Computed values

According to DFT (PBEsol), BaSiAs2O8 [C2/m] has a CBM effective mass of 0.48 m_e.
According to DFT (PBEsol), Cd2Hg3ZnS6 [P3m1] has a softest optical mode frequency at q = 0 (negative if unstable) of 18.27 cm⁻¹.
At the TASK level, Cs3OsS4 [I4/mmm] shows a magnetic moment of 0.12 μ_B/atom.
At the r2SCAN meta-GGA level, Cu4Zn5 [I4/mmm] ((001) plane strained biaxially by +1%) (remark: doubtful) shows a total energy per atom referenced to zero strain of 0.614 meV/atom.
At the MS-PBEl level, SnGe2SiSe8 [P-4] (remark: doubtful: it relaxed to a cell whose proportions differ from the given one's by over 8%) shows a theoretical min. direct gap of 2.155 eV.
In the lab, MoSe2 (P63/mmc) shows a hole mass of 0.6 m_e (monolayer, 80 K, micro-ARPES). According to r2SCAN+D3(BJ), MoSe2 [P-6m2] (pressurized to 4 GPa) has a hole effective mass (harmonic mean over directions) of 0.875 m_e.
When C3H9In (P42/n) at ambient pressure is measured, the volume is 10.27 Å³/atom (100 K, diffraction). According to r2SCAN+D3(BJ), C3H9In [P42/n] (pressurized to 3 GPa) has an average volume per atom of 8.2 A^3/atom.
According to HSE06 hybrid DFT, Sn3PtS7Te [R3m] (uniaxially strained by +2% along [0001]) has a theoretical energy band gap of 1.19 eV.